Calculated properties

When Y2Ag2Te [Amm2] is calculated with r2SCAN-L, the volume is 26.5 Å³/atom. We ran SCAN+rVV10 on HOF [P2_12_12_1, no. 19] and found that its volume is 8.4 Å³/atom. When blue gold (AuIn2) (-1.6% [111] uniaxial strain) is calculated with PET-OMAD-S (machine-learned potential), the volume is 23.2 Å³/atom. When unstrained AuIn2 (Fm-3m) is measured, the volume is 22.91 Å³/atom (diffraction). We ran sX-LDA on Rb2CsNbO4 [I-42m, no. 121] and found that its volume is 23.3 Å³/atom. We ran r2SCAN+SOC on Ti5VNiPd [Pmm2, no. 25] (under biaxial strain of +4.5% in the (100) plane) and found that its volume is 15.8 Å³/atom. We ran r2SCAN on Al7NAs6 [R3m] and found that its volume is 21.0 Å³/atom. When Li4CuBr5 [R3m, no. 160] is calculated with PBEsol, the volume is 23.7 Å³/atom. When Ga4NAs2Sb [I-4, no. 82] is calculated with HSEsol+SOC, the volume is 20.1 Å³/atom.